First-principles data

GGA-PBEsol gives ScGaInAlO6 [Cm, No. 8] (+1.6% strain along [010], no Poisson relaxation) an average nearest-neighbor distance of 1.873 Å, a distance from gallium to the closest atom in its first coordination shell of 1.835 Å and a distance from gallium to the furthest atom in its first coordination sphere of 1.863 Å.

GGA-PBEsol predicts that a free-standing 2D crystal of SnSiSSe3 (cell parameters taken from SnGeSSe3) has an average nearest-neighbor distance of 2.459 Å, a thickness between the outermost atoms of 2.983 Å and a ⟨d⟩ from the Si site to its 6 NNs of 2.482 Å.

LDA predicts that WO3 (tungsten(VI) oxide) [Pm-3m, No. 221] (under biaxial strain of +1.6% in the (110) plane) (remark: doubtful) has an average nearest-neighbor distance of 1.892 Å, a distance from tungsten to the closest atom in its first coordination shell of 1.885 Å and a distance from tungsten to the furthest atom in its first coordination sphere of 1.912 Å.

GGA-PBE predicts that Mn3AgN [P-4m2, No. 115] ((001) biaxial strain, ε∥ = -1.5%, ε⊥ = 0) has an average nearest-neighbor distance of 2.108 Å, a distance from manganese to the closest atom in its first coordination shell of 1.940 Å and a distance from manganese to the furthest atom in its first coordination sphere of 1.974 Å.

GGA-PBE gives AuCu3-type LaPd3 an average nearest-neighbor distance of 2.991 Å, a cell parameter a of 4.230 Å and a ⟨d⟩ from the Pd site to its 12 NNs of 2.991 Å. Experiment gives it a = 4.228 Å (diffraction).

GGA-PBE predicts that Ti4VCN4 [R3m, No. 160] (+1% strain along [0001], no Poisson relaxation) has an average nearest-neighbor distance of 2.112 Å, a distance from carbon to the closest atom in its first coordination shell of 2.076 Å and a distance from carbon to the furthest atom in its first coordination sphere of 2.126 Å.

GGA-PBE predicts that fluorite-type chromium dihydride (cell parameters taken from VH2) has an average nearest-neighbor distance of 1.823 Å and a ⟨d⟩ from the Cr site to its 8 NNs of 1.823 Å.

GGA-PBE predicts that PbCaRu2O6 [I-42m, No. 121] (-3% strain along [100], no Poisson relaxation) has an average nearest-neighbor distance of 2.082 Å, a distance from oxygen to the closest atom in its first coordination shell of 1.981 Å and a distance from oxygen to the furthest atom in its first coordination sphere of 2.009 Å.

r²SCAN gives InCu7O4 [C2/m] (-3% biaxial strain in the (001) plane, other dimensions held) an average nearest-neighbor distance of 1.852 Å, a distance from copper to the closest atom in its first coordination shell of 1.798 Å and a distance from copper to the furthest atom in its first coordination sphere of 1.821 Å.

GGA-PBE gives RuCoPtSi6 [Imm2, No. 44] ((100) biaxial strain, ε∥ = +1.5%, ε⊥ = 0) an average nearest-neighbor distance of 2.369 Å, a distance from cobalt to the closest atom in its first coordination shell of 2.323 Å and a distance from cobalt to the furthest atom in its first coordination sphere of 2.354 Å.

GGA-PBEsol gives CdHgZn2S4 [P3m1, No. 156] ((10-10) biaxial strain, ε∥ = +2%, ε⊥ = 0) an average nearest-neighbor distance of 2.404 Å, a distance from cadmium to the closest atom in its first coordination shell of 2.512 Å and a distance from cadmium to the furthest atom in its first coordination sphere of 2.550 Å.

GGA-PBEsol predicts that ZrTi3O8 [C222, No. 21] ((100) biaxial strain, ε∥ = +2.4%, ε⊥ = 0) has an average nearest-neighbor distance of 1.968 Å, a distance from oxygen to the closest atom in its first coordination shell of 1.938 Å and a distance from oxygen to the furthest atom in its first coordination sphere of 2.128 Å.